LiPd2Sn in Fm-3m, Au substituting for Li, 1 in 8 by PET-OMat-S (machine-learned potential) -> substitution energy 1.05 eV
MoRu2Al in Fm-3m, Ta substituting for Mo, 1 in 8 by PBEsol -> substitution energy -1.67 eV
rocksalt SnS in Fm-3m, no. 225 by PBEsol -> bulk modulus B0 64 GPa [expt.: SnS (Pnma): bulk modulus 38.68 GPa (polycrystal, 97% dense, ultrasonic speeds)]
W2MoSi6, (100) thin film, ~12 Å slab cut parallel to the {112} planes of the tetragonal parent structure by RPBE -> work function 4.64 eV
In2AlAs2Sb in Imm2 by PET-OMAD-S+D3(BJ) (machine-learned potential) -> θD from the mean sound velocity 239.6 K
NaAuPb in Fmmm, no. 69, (110)-oriented surface, 7.3 Å slab by PBEsol -> density of states within about 0.2 eV of the Fermi energy 0.425 states/eV per atom
Mg4S3Te in P3m1, no. 156, (11-20)-oriented surface, 4.2 Å slab by PBEsol -> surface energy per unit area 0.38 J/m^2
CoCu in P-6m2, no. 187, (11-20)-oriented surface, 6.1 Å slab by PBE (remark: doubtful: it includes the strain energy of another functional's geometry) -> surface energy per unit area 2.44 J/m^2
Ba6SiGeI4 in Fdd2, (010) surface, 10.7 Å film by PW91 -> valence band maximum below the vacuum level 2.04 eV
Cr in Im-3m, (110) surface, 4.0 Å film by RPBE (remark: doubtful) -> surface energy per unit area 3.06 J/m^2 [expt.: Cr (Im-3m): mean surface energy 2.3 J/m² (solid at melting point)]
K2CdZnBi2 in P-6m2, no. 187, (11-20)-oriented surface, 9.6 Å slab by PBEsol -> surface energy per unit area 0.36 J/m^2
Sn2GeSe6 in R-3 by PET-OMAD-S+D3(BJ) (machine-learned potential) -> Hill shear modulus 18.77 GPa, isotropic Young's modulus in the Voigt–Reuss–Hill (VRH) scheme 50.06 GPa, C11 112.0 GPa, C12 44.14 GPa, C13 39.97 GPa, C33 43.41 GPa
Cs2SnI6 in Fm-3m, no. 225 by MACE-MPA-0 (machine-learned potential) -> cell volume per atom 48.2 Å3/atom [expt.: volume 43.67 Å³/atom (293 K, diffraction)]
Ti7C2N5 in C2/m, no. 12, (100)-oriented surface, 9.4 Å slab by PBEsol -> work function 3.09 eV
Na2LiCu3Cl6 in P31m, no. 157 by PBE -> effective mass of electrons 0.34 m₀
AlCu in P4/mmm, no. 123, (110)-oriented surface, 7.9 Å slab by RPBE+D3 (remark: doubtful: it includes the strain energy of another functional's geometry) -> surface energy per unit area 1.69 J/m^2